Calculated properties

formula, space group, case, functional, remark, calculated lowest direct band-gap energy E_dir [eV], observed
Na4AlVO6, F222, -, hybrid DFT (HSE06), -, 2.917, -
In4ScAlN6, P3m1, pressurized to 15 GPa, hybrid DFT (HSE06), -, 2.005, -
ScN, P63mc, using the GaN cell parameters, HSE03, -, 4.126, "unstrained ScN (rock-salt, Fm-3m): smallest direct gap = 2.1 eV"
SrPbH4, P4/nmm, -, PBEsol+D3(BJ), -, 0.576, -
ferroelectric NaNO2, -, +1.6% axial strain along [010] at fixed cross-section, HSE06@PBE, -, 4.612, unstrained NaNO2 (Imm2): optical gap = 3.14 eV (293 K)
ordered GaP0.375As0.625, Amm2, -, PBEsol+SOC, -, 0.838, -
TiGeSi2O8, P3m1, -, PBEsol+U, -, 4.664, -
wurtzite SnC, P63mc, -, DFT-PBEsol, -, 0.997, -
ordered Mg0.5Cd0.5Se0.25Te0.75, Cm, -, HSE06@PBE, -, 1.968, -
TiO2, P6422, -, DFT-PBEsol, -, 3.515, "TiO2 (anatase, I41/amd): smallest direct gap = 3.98 eV (experiment quoted from earlier work)"
ordered Hf0.5Ti0.5S2, I-4m2, +1.5% (100) biaxial strain, HSEsol, -, 0.980, -
ordered AlP0.5As0.5, P3m1, -, HSE06@PBE, -, 2.963, -
Rb2SiF6, Fm-3m, "+1% uniaxial strain along [111], other dimensions held", HSE06@PBE, -, 9.518, -
Ag3SBr, R3, on the lattice of Ag3SI, DFT (r2SCAN), -, 1.304, -
ordered Sc2Se1.5Te1.5, -, two-dimensional (2D) nanosheet, hybrid DFT (HSE06), -, 1.304, -
TiSi2O6, C2, +1.6% (001) biaxial strain, HSEsol, -, 6.026, -
Ge9Si, I-4m2, +0.75% shear strain between [100] and [001], PBE+D3(BJ), doubtful: the gap is so narrow that the bands may be crossed or inverted, 0.088, -
TiBr4, C2/c, +1.2% (001) biaxial strain, rSCAN, -, 2.115, -
ordered Sr0.5Ba0.5ZrO3, P4/mmm, -0.75% [100] uniaxial strain, PBE0@PBE, -, 6.094, -
ordered Sn0.5Si0.5O2, Cmmm, +1% (010) biaxial strain, GW (G₀W₀@PBE), -, 3.800, -
YAlO3, I4/mcm, -, DFT (LDA), -, 3.585, -
6H-SiC, -, relaxed from P63mc, PBE+D2, -, 3.147, "SiC (3C, F-43m): smallest direct gap = 6.0 eV (298 K)"
ordered Sc0.5Ga0.5N, R-3m, -, PBE0, -, 3.155, -
ordered TiSn0.5Si0.5O4, Pmmm, pressurized to 16 GPa, DFT-PBEsol, -, 1.357, -
SnSi3O8, C2/m, -, HSE06@PBE, -, 5.364, -
GaAlBN3, P3m1, -, HSEsol, -, 4.483, -
HfSe2, Pa-3, pressurized to 2 GPa, hybrid DFT (HSE06), -, 0.728, "HfSe2 (1T, P-3m1) at ambient pressure: smallest direct gap = 2.02 eV (reflectivity)"
Pb2ZrSnO6, P4/mmm, pressurized to 16 GPa, DFT (LDA), -, 2.406, -
vacancy-ordered double perovskite Rb2SnBr6, Fm-3m, -, GW (G₀W₀@PBE), -, 3.058, -
CSi2N4, P21/m, +1% uniaxial strain along [010], HSE06@PBE, -, 3.776, -
La2YScO6, P4/mmm, pressurized to 3 GPa, DFT-PBE, -, 1.728, -
monoclinic NaOH, P21/m, "under biaxial strain of +2.25% in the (010) plane, other dimensions fixed", GW (G₀W₀@PBE), -, 5.708, -